In substituting for Au (site 1 of 3) in Ba2Au4Sn3Sb [C222] (1 in 12) was studied in DFT-PBEsol, where its lattice constant a equals 6.775 Å, its lattice constant b equals 6.794 Å, its lattice constant c equals 11.27 Å, its mean distance from the doped site to its 4 nearest neighbours equals 2.909 Å and its change in volume per atom equals 0.832 %.
Bi₂AcLi₂Rb [C2/m] was studied in hybrid DFT (HSE06), where its lattice constant a equals 8.509 Å, its lattice constant b equals 4.917 Å, its lattice constant c equals 9.647 Å, its density equals 6.125 g/cm³, its mean distance to the nearest neighbour equals 3.116 Å and its mean distance from Bi to its 3 nearest neighbours equals 2.847 Å.
AlPd₄Mg₃ [I4/mmm] was studied in DFT (r2SCAN), where its lattice constant a equals 4.398 Å and its lattice constant c equals 12.63 Å.
Pd replacing Co (Pd_Co) (site 4 of 4) in Co₈Ge₅Si₃ [R3] (1-in-16 replacement) was studied in DFT (r2SCAN), where its lattice constant a equals 6.390 Å, its lattice constant c equals 15.81 Å, its mean distance from the doped site to its 13 nearest neighbours equals 2.643 Å and its change in volume per atom equals 1.842 %.
Within DFT (r2SCAN), Cd substituting for Al (site 3 of 3) in Ga2Al3BAs6 [Cm] (1 in 18) is found to have a lattice constant a of 20.34 Å, a lattice constant b of 3.895 Å, a lattice constant c of 6.842 Å, a mean distance from the doped site to its 4 nearest neighbours of 2.602 Å and a change in volume per atom of 0.421 %.
Within DFT (r2SCAN), SnSi₅ [P3m1] is found to have a lattice constant a of 3.956 Å and a lattice constant c of 19.73 Å.
KC₂N₂I [C2/m] was studied in DFT (r2SCAN), where its lattice constant a equals 7.392 Å, its lattice constant b equals 4.530 Å and its lattice constant c equals 9.042 Å.
W₃TaS₆Se₂ [Pmm2] was studied in r2SCAN+D3(BJ), where its lattice constant a equals 3.242 Å, its lattice constant b equals 12.49 Å and its lattice constant c equals 5.617 Å.
Within hybrid DFT (HSE06), CdTl₂GeSe₄ [I4̄2m] is found to have a lattice constant a of 8.154 Å, a lattice constant c of 6.805 Å, a density of 6.678 g/cm³, a mean distance to the nearest neighbour of 2.670 Å and a mean distance from Tl to its 10 nearest neighbours of 3.483 Å. Measurements on it find a = 8.014, c = 6.723 Å (powder X-ray diffraction) and a density of 6.995 g/cm³ (tetragonal, calculated from X-ray lattice parameters).
Within DFT (r2SCAN), Mn replacing vanadium (Mn_V) in Au₂VNb₂ [I4/mmm] (1-in-5 replacement) is found to have a lattice constant a of 3.292 Å, a lattice constant c of 15.38 Å, a mean distance from the doped site to its 14 nearest neighbours of 2.929 Å and a change in volume per atom of -0.727 %.
Within DFT-PBEsol, Al₂AuAgSTe₃ [P1] is found to have a lattice constant a of 6.058 Å, a lattice constant b of 6.101 Å, a lattice constant c of 7.209 Å, a density of 5.929 g/cm³, a mean distance to the nearest neighbour of 2.469 Å and a mean distance from Ag to its 4 nearest neighbours of 2.685 Å.
Within DFT (r2SCAN), InLa₃Mg₂ [C2/m] is found to have a lattice constant a of 5.591 Å, a lattice constant b of 16.83 Å and a lattice constant c of 3.998 Å.
Within DFT (r2SCAN), Ga₂Pt₉Ta [P4/mmm] is found to have a lattice constant a of 3.939 Å and a lattice constant c of 11.75 Å.
PtGe₂ [P2₁/c] was studied in DFT (r2SCAN), where its lattice constant a equals 6.250 Å, its lattice constant b equals 6.167 Å, its lattice constant c equals 6.316 Å, its density equals 10.23 g/cm³, its mean distance to the nearest neighbour equals 2.487 Å and its β of the conventional cell equals 114.8 °.
Ir₂MnHf [Fm3̄m] was studied in DFT (r2SCAN), where its lattice constant a equals 6.332 Å, its density equals 16.17 g/cm³, its mean distance to the nearest neighbour equals 2.742 Å and its shortest distance between two atoms equals 2.742 Å.
Hf replacing In (Hf_In) in GaInS₃ [P6₁] (1-in-6 replacement) was studied in DFT (r2SCAN), where its lattice constant a equals 6.787 Å, its lattice constant c equals 18.09 Å, its mean distance from the doped site to its 5 nearest neighbours equals 2.516 Å and its change in volume per atom equals 0.846 %.